Simulation summary

HgCdZn2TeSe3 (Pm, No. 6)
functional: r²SCAN50
calculated Eg: 3.09 eV

AlGaN2 (P3m1)
functional: HSE
calculated Eg: 3.51 eV

H3GaNF3 (Aem2), +0.75% biaxial strain in the (010) plane
functional: GGA-PBEsol
calculated Eg: 5.37 eV

ZrNbGa (I4/mmm, No. 139), +3% strain applied along the [110] axis
functional: HSE
calculated Eg: 0.00 eV

MgZn6Te7 (R3m), +2.25% biaxial strain in the (11-20) plane, other dimensions held
functional: HSE
calculated Eg: 1.98 eV

La3V2O7 (I4/mmm)
functional: PBEsol+DMFT
remark: not the ground state
calculated Eg: 0.00 eV

trirutile Li2TiF6, ε_biax = +2.4% in the (100) plane, all other strains zero
functional: GGA-PBEsol
calculated Eg: 4.55 eV

TiRuNi3In3 (Amm2, No. 38)
functional: HSE
calculated Eg: 0.00 eV

MgHg2Zn2Te5 (R3m, No. 160), R3m chemical order, 29% hetero-pairs
functional: HSE
calculated Eg: 0.88 eV

UNi2In (Fm-3m), +1.2% biaxial strain in the (001) plane
functional: DFT-LDA
calculated Eg: 0.00 eV
experimental value: unstrained UNi2In (MnCu2Al type, Fm-3m): band gap = 0 eV (a metal, no gap)

ZrCoSn (P-62m)
functional: GGA-PBEsol
calculated Eg: 0.00 eV

paraelectric LiNbO3
functional: HSE
calculated Eg: 3.98 eV
experimental value: LiNbO3 (R3c): band gap = 4.0 eV (approximate value)

K2TaBr6 (Fm-3m, No. 225)
functional: HSE
calculated Eg: 0.00 eV

MnPd3Zn4 (P4/mmm)
functional: GGA-PBEsol
calculated Eg: 0.00 eV

UAsTe (I4/mmm, No. 139)
functional: HSE03
calculated Eg: 0.00 eV
experimental value: band gap = 0 eV (UGeTe type, metallic, no gap)

GaInAl2N4 (C2/m, No. 12), +1.5% strain along the [001] axis, no transverse cell relaxation
functional: HSE
calculated Eg: 3.32 eV

LaSnO2Br (Fmm2, No. 42)
functional: HSE
calculated Eg: 3.06 eV

Ta2NbWSe8 (Pmm2), +1.5% biaxial strain in the (010) plane
functional: TM
calculated Eg: 0.00 eV

Cu3Se2 (R32, No. 155), keeping the Pd3Se2 lattice
functional: HSE
calculated Eg: 0.00 eV

Mn3Sn2Se2 (R-3m, No. 166), magnetic moments reversed on every other (0001) plane
functional: HSE
calculated Eg: 0.00 eV

ZrIr2Au (P4/mmm, No. 123)
functional: LAK
calculated Eg: 0.00 eV

Mg4IrAuIn2 (P-6m2)
functional: HSE
calculated Eg: 0.00 eV

TbTe (Fm-3m), +2% biaxial strain in the (110) plane, other dimensions held
functional: HSE
calculated Eg: 0.00 eV

Ca2CdPSb (Cmc21, No. 36), +1% strain applied along the [100] axis
functional: PBEsol0
calculated Eg: 1.94 eV

K2InGaTe4 (C2)
functional: GGA-PBEsol
calculated Eg: 1.47 eV

MnAg3Se4 (I-42m, No. 121), ferromagnetic
functional: HSE
calculated Eg: 0.00 eV

HfPt2S2Se4 (P3m1, No. 156)
functional: HSE12s
calculated Eg: 0.78 eV

C3H5N3O4 (Cc, No. 9), pressure: 3 GPa
functional: PBEsol+D3(BJ)
calculated Eg: 3.49 eV

GeSb2Te4 (I-4m2, No. 119)
functional: GGA-PBEsol
calculated Eg: 0.00 eV

CaAgAuGeS4 (C2, No. 5)
functional: HSE
calculated Eg: 1.31 eV

ScCuOTe (R-3m)
functional: HSE
calculated Eg: 0.56 eV

Cu2ZnGeSe4 (Pmn21)
functional: evGW0@r²SCAN
calculated Eg: 0.69 eV
experimental value: Cu2ZnGeSe4 (I-4): band gap = 1.38 eV (powder, diffuse reflectance)